MS-PBEl predicts that ZnGe3O4 [Pmm2] has a harmonic mean of the directional hole effective masses of 0.675 m_0.
MACE-MPA-0 (machine-learned potential) gives Br2 Cs4 N1 Na1 [R-3m] (remark: without LO-TO splitting) a highest phonon wavenumber at q = 0 (without LO–TO splitting) of 125 cm⁻¹.
In the lab, unstrained V2O3 (R-3c) shows an ordered moment of 1.2 μB (for V). LDA gives rhombohedral vanadium sesquioxide (-3% (10-10) biaxial strain) an electronic density of states near the Fermi level (within about 0.2 eV) of 0.880 states/eV per atom, a spin polarization near EF of -0.11 % and a largest local spin magnetic moment μ_spin of 0.501 μ_B.
GGA-PBEsol gives MgZnSeS [Cc] a static dielectric constant ε0 of 8.3.
DD-r²SCANH predicts that ScAlN2 [Pmc21] (+0.75% uniaxial strain along [010]) has a computed VBM–CBM gap of 3.14 eV.
Experimentally, Mg1 O2 Zn1 (alloy, P63mc) has a band gap of 4.5 eV (film). TASK predicts that Mg1 O2 Zn1 [R3m] (-1% (0001) biaxial strain) has a computed smallest direct gap of 2.988 eV.
PET-MAD-S 1.6 (machine-learned potential) predicts that Sc2Au2ZnCu [I4/mmm] has an elastic stiffness coefficient c44 of 41.73 GPa, a VRH Poisson's ratio of 0.333, an aggregate compressional wave velocity VP of 4.002 km s⁻¹, a speed of sound (shear waves, polycrystal) of 2.004 km s⁻¹ and a Debye temperature derived from elastic moduli of 259.4 K.
PET-MAD-S 1.6 (machine-learned potential) predicts that Al5 Cu1 Y3 [P-62m] has a lowest optical-branch frequency at the BZ center (negative for an imaginary mode) of 112.9 cm⁻¹.
GFN1-xTB (tight binding) predicts that 2H-tungsten diselenide [P6_3/mmc] (+3% shear, axes [11-20] and [0001]) (remark: doubtful: it relaxed to a cell whose proportions differ from the given one's by over 8%) has an elastic strain energy of 0.872 meV atom⁻¹ and a shear stress τ of 0.478 GPa.
PET-MAD-S 1.6 (machine-learned potential) predicts that ZrNbSb [I4/mmm] (+1% biaxial strain in the (100) plane) has a cell volume per atom of 21.2 A^3/atom.
Experimentally, BiNbO4 (phase not stated) has a density of 7.297 g/cm³ (from XRD lattice parameters). HSE predicts that bismuth niobate [Cmc2_1] has a lattice parameter along the a axis of 3.891 Å, a b-axis length of 15.17 Å, a lattice parameter c of 5.681 Å, a ρ_calc of 7.248 g/cc and an average nearest-neighbor distance ⟨dNN⟩ of 1.997 Å.
As measured, unstrained BeO (hexagonal, P63mc) has a refractive index of 1.719 (293 K). As measured, unstrained BeO (wurtzite, P63mc) has an exciton binding energy of 175 meV, or 0.175 eV. HSE06+BSE gives zinc-blende beryllium oxide (+1.5% (001) biaxial strain) a lowest direct exciton binding energy of 0.618 eV, an EX (lowest bright state) of 8.532 eV and a n at 589 nm including e–h interaction of 1.827.
HSE predicts that Cs2SeBr6 [Fm-3m] has a computed smallest direct gap of 2.866 eV.
HSE predicts that cubic Laves phase NbCr2 (uniaxial strain ε = +0.8% along [001]) (remark: without LO-TO splitting) has a highest phonon wavenumber at q = 0 (without LO–TO splitting) of 416 cm⁻¹.
r²SCAN predicts that Au1 Ga2 La3 [P4/mmm] (-2.25% (001) biaxial strain) has an electronic density of states near the Fermi level (within about 0.2 eV) of 0.802 states/eV per atom, an elastic strain energy of 4.369 meV atom⁻¹ and a direction-averaged in-plane stress σip (positive for tension) of -1.247 GPa.
PET-MAD-S 1.6 (machine-learned potential) predicts that Se2 Sn1 Te2 Zn2 [P2] has a cell volume per atom of 28.9 A^3/atom.
HSEsol predicts that copper(I) nitrate [R-3c] (remark: without LO-TO splitting) has a highest phonon wavenumber at q = 0 (without LO–TO splitting) of 1405 cm⁻¹.
SCAN gives Ag2 Al1 O4 Sc1 [P-3m1] (1/1 superlattice) (remark: doubtful: it includes the strain energy of another functional's geometry) a formation energy per atom of -2.34 eV per atom.
HSE gives Au7 Zn1 [Fm-3m] an electronic density of states near the Fermi level (within about 0.2 eV) of 0.257 states/eV per atom.
HSE predicts that V2WC2 [R3m] has a lowest optical-branch frequency at the BZ center (negative for an imaginary mode) of 117.6 cm⁻¹.
optB88-vdW gives SnS2 [R-3m] (+3% uniaxial strain along [1-100]) a cell volume per atom of 23.7 A^3/atom.
r²SCAN gives WZrTa2Ge2 [I4mm] a computed VBM–CBM gap of 0.00 eV.
GGA-PBEsol gives Li1 Nb1 O8 Ta2 [C2] (remark: doubtful: the cell isn't fully relaxed) a harmonic mean of the directional hole effective masses of 1.846 m_0, a VRH shear modulus G of 62.26 GPa, an isotropic Young's modulus in the Voigt–Reuss–Hill (VRH) scheme of 157.2 GPa, a Γ-point frequency of the computational cell's topmost phonon branch of 894.4 cm⁻¹, a mixing energy relative to LiTa3O8 and LiNb3O8 in the C2/c structure of -2.311 meV atom⁻¹ and a VRH Poisson's ratio of 0.263.
HSEsol predicts that Au2 Sb1 Se1 [Cm] has an electronic density of states near the Fermi level (within about 0.4 eV) of 0.310 states/eV per atom.